crystal  symmetry  case  method  remark  result  experiment
Nb2CrMo  P4/mmm  -  r2SCAN meta-GGA  -  atomic volume 15.8 Å^3/atom  -
ordered Mg0.5Cd0.5Cl  P63/mmc, no. 194  -  r2SCAN+rVV10  -  total energy with respect to the R-3m structure 0.03 meV/atom  -
Ga2AlPAs2  Imm2, no. 44  ε_biax = -3% in the (010) plane, all other strains zero  GFN1-xTB (tight binding)  -  total energy per atom referenced to zero strain 20.77 meV/atom; average in-plane stress (tensile positive) -5.235 GPa  -
MgMn2Rh3  P4/mmm  -  r2SCAN meta-GGA  -  average DOS within approximately ±0.2 eV of the Fermi level 0.921 states/eV per atom; spin polarisation of the electronic states near the Fermi level 63.30 %; maximum atom-resolved spin moment 3.742 μ_B  -
LaCuF6  R-3m, no. 166  at the lattice parameters of AcCuF6  HSE06 hybrid DFT  -  magnetic moment per atom 0.25 Bohr magnetons per atom  -
CaNaAuGeS4  C2, no. 5  under biaxial strain of -1.5% in the (010) plane  DFT (PBEsol)  -  harmonic average of the effective mass of holes over crystal directions 0.841 m₀; total energy per atom referenced to zero strain 2.898 meV/atom; average in-plane stress (tensile positive) -1.272 GPa  -
CrPt9Ag2  P4/mmm, no. 123  AFM, alternating (110) planes  r2SCAN meta-GGA  -  average DOS within approximately ±0.4 eV of the Fermi level 0.911 states/eV per atom; maximum atom-resolved spin moment 3.191 μ_B  -
Lu2S3  Fddd, no. 70  -  HSE06 hybrid DFT  -  strong-absorption onset (α = 10 μm⁻¹) 3.608 eV; 589 nm reflectivity 18.68 %; RI at 589 nm 2.523; extinction coefficient k at 589 nm 0.000; RI at 193 nm 2.560  -
RbPH  P1, no. 1  -  r2SCAN meta-GGA  -  transverse sound velocity vt of the polycrystalline aggregate 1.349 km/s; Debye temperature derived from elastic moduli 147.4 K  -
LiSc2BiO6  R3, no. 146  R3 chemical order, 12% hetero-pairs  r2SCAN meta-GGA  -  heat of formation -2.48 eV/atom  -
In3PAsSb  Pm, no. 6  -  SCAN  -  589 nm reflectivity 39.86 %; RI at 589 nm 3.961; RI at 193 nm 1.016; extinction coefficient k at 193 nm 2.299  -
C18H4I4N4S4  P-1, no. 2  -  r2SCAN+rVV10  -  theoretical min. direct gap 1.573 eV  -
Ge2Sn7C3  Cm, no. 8  -  PET-MAD-S 1.6 (machine-learned potential)  -  heat of formation 0.61 eV/atom  -
LaYScAlO6  R3, no. 146  under uniaxial strain of -1% in the [11-20] direction  r2SCAN+rVV10  -  total energy per atom referenced to zero strain 0.973 meV/atom; applied uniaxial stress (σ > 0 for tension) -2.328 GPa  -
Pt6Ag2Zn  Fmmm, no. 69  under biaxial strain of +1.2% in the (001) plane  DFT (PBEsol)  -  atomic volume 15.2 Å^3/atom  -
RbKNaP  P63mc  -  HSE06 hybrid DFT  -  electron effective mass m* 0.17 m₀  -
HfPd8  I4/mmm, no. 139  -  GFN1-xTB (tight binding)  -  atomic volume 16.6 Å^3/atom  -
C18H10Cl2O2S2  P21/c, no. 14  -  DFT-LDA  -  atomic volume 10.0 Å^3/atom  volume 11.04 Å³/atom (130 K, diffraction)
ordered Mg0.5Hg0.25Zn0.25Se  R3m, no. 160  -  DFT (PBEsol)  -  B0 52 GPa  -
BaCaPb  Pnma, no. 62  -  r2SCAN meta-GGA  -  atomic volume 38.9 Å^3/atom  -
Cr3Co  Pm-3n, no. 223  -  MEAM (force field)  without LO-TO splitting  highest phonon wavenumber at q = 0 (without LO–TO splitting) 430 cm^-1  -
In5N2As2Sb  Cm, no. 8  -  PET-MAD-S 1.6 (machine-learned potential)  without LO-TO splitting  highest phonon wavenumber at q = 0 (without LO–TO splitting) 497 cm^-1  -
Bi2Te3  R-3c  -  r2SCAN meta-GGA  -  density ρ 6.913 g/cm3; mean distance to the closest neighbouring atom 3.141 Å; lattice parameter along the a axis 7.915 Å; c lattice constant 21.27 Å; mean Bi-site bond distance (CN = 6) 3.148 Å  Bi2Te3 (tetradymite structure, R-3m): density 7.86 g/cm³ (from X-ray cell)
ZrSeTe  P2/m, no. 10  -  r2SCAN+D3(BJ)  -  density ρ 5.806 g/cm3; mean distance to the closest neighbouring atom 2.763 Å  -